Computed values

Q: What does r2SCAN+rVV10 give for NiAs-type titanium(II) sulfide?
A: The average volume per atom is 14.7 Å3/atom.
In experiments on TiS (P63/mmc), the volume is 15.18 Å³/atom (diffraction).

Q: What does MS-PBEl give for TiCo (Pm-3m)?
A: The ΔE$_{f}$ is -0.53 eV per atom.
Experiment gives it a formation enthalpy of -82.6 kJ/mol (298 K, direct synthesis calorimetry).

Q: What does r2SCAN give for orthorhombic SnAg$_{2}$Cu$_{2}$Sc (#44) (superlattice period 1 + 1)?
A: The ΔE$_{f}$ is -0.10 eV per atom.

Task: estimate the r2SCAN+D3(BJ) result for a two-dimensional crystal of HgSnSe$_{2}$ (2L, parallel, top-layer Se over bottom-layer Sn) (remark: doubtful).
Answer: IP 4.25 eV